Simulation summary

With GGA-PBEsol, we obtain for Sc6NiRu2Ir3 [C2/m, no. 12] (remark: doubtful: it relaxed to a cell whose proportions differ from the given one's by over 8%) a longitudinal wave velocity of the polycrystalline aggregate of 5.283 km s⁻¹, a transverse acoustic velocity v_T in polycrystalline form of 2.841 km s⁻¹ and a Debye temperature derived from elastic moduli of 375.3 K. With DFT-LDA, we obtain for CaCuF6 [R-3, no. 148] a net magnetization of 0.12 μB/atom. With r2SCAN+rVV10, we obtain for Tl2Ga2S3Se [Cm, no. 8] a formation enthalpy of -0.72 eV atom⁻¹. Calculations on Mg2Sc2Rh3 [R-3m, no. 166] with DFT-LDA yield an electronic DOS in a window of about ±0.2 eV centered on the Fermi energy of 0.450 states/eV per atom. With optB86b-vdW, we obtain for TiNb2AlC3 [R3m] an electronic DOS in a window of about ±0.2 eV centered on the Fermi energy of 0.631 states/eV per atom. Calculations on MgHfN2 [I41/amd, no. 141] (+3.6% uniaxial strain along [100], other dimensions held) with r²SCAN (remark: doubtful: two programs disagree under PBEsol) yield a theoretical VBM–CBM gap of 1.21 eV. With GGA-PBEsol, we obtain for LaCuSnS3 [P21/m, no. 11] (-1% biaxial strain in the (001) plane) a static ε_r of 26.2. With PET-MAD-S 1.6+D3(BJ) (machine-learned potential), we obtain for Ca2AgSb [Fm-3m, no. 225] a formation enthalpy of -0.76 eV atom⁻¹. Calculations on Rb2SrIn [P4/mmm] with rev-vdW-DF2 yield a lowest ω_opt(Γ) (< 0 if imaginary) of 20.58 cm-1. With MACE-MPA-0 (machine-learned potential), we obtain for NiAlGe [P4/nmm, no. 129] a formation enthalpy of -0.35 eV atom⁻¹. With PET-OMat-S (machine-learned potential), we obtain for Mo2BSn [P63/mmc, no. 194] a Voigt–Reuss–Hill shear modulus of 78.66 GPa, an E_Hill of 201.8 GPa, an elastic tensor component C11 of 247.5 GPa, an elastic tensor component C12 of 113.8 GPa, an elastic tensor component C13 of 103.6 GPa and an elastic tensor component C33 of 257.5 GPa. With PET-OMAD-S (machine-learned potential), we obtain for Nb3Ru [Fm-3m, no. 225] a V/N of 16.3 Å^3/atom. Calculations on AgSnSb [F-43m] with GGA-PBEsol yield a formation enthalpy of 0.03 eV atom⁻¹. Calculations on Nb8Al [Fmmm, no. 69] with GFN1-xTB (tight binding) yield a lowest ω_opt(Γ) (< 0 if imaginary) of 60.49 cm-1. Calculations on BeZnS2 [P-4m2, no. 115] (+3% biaxial strain in the (001) plane) with GGA-PBEsol yield a strain energy of 10.25 meV per atom and a mean in-plane stress σ_∥ (positive = tensile) of 3.389 GPa. Calculations on Au3In [Pmmn] (+1.5% biaxial strain in the (001) plane) with r2SCAN+SOC (remark: doubtful) yield a strain energy of 3.165 meV per atom. As measured, unstrained NbIr (phase not stated) has a band gap of 0 eV (a metal, no gap). With r2SCAN+SOC, we obtain for NbIr [P4/mmm] (-0.8% biaxial strain in the (110) plane) a theoretical VBM–CBM gap of 0.00 eV. With GAM, we obtain for Ga7Sb5As2 [R3m, no. 160] a V/N of 29.6 Å^3/atom. With GGA-PBEsol, we obtain for LaLu2Zn [P4mm, no. 99] a V/N of 26.1 Å^3/atom. With GGA-PBEsol, we obtain for Ga2Al3As4Sb [R3m, no. 160] a formation enthalpy of -0.30 eV atom⁻¹. With TPSSh, we obtain for RbTl2TaO4 [Cm, no. 8] a theoretical VBM–CBM gap of 3.85 eV. Calculations on Ca2Mg3InZn6 [I4mm, no. 107] with PET-OMAD-S (machine-learned potential) yield a V/N of 19.4 Å^3/atom. With GGA-PBEsol, we obtain for Ca2Pd3Cu [R-3m, no. 166] a K_0 of 102 GPa. As measured, FeCo (Pm-3m) has a volume of 11.66 Å³/atom (diffraction). With MACE-MPA-0 (machine-learned potential), we obtain for tetragonal FeCo a V/N of 11.7 Å^3/atom.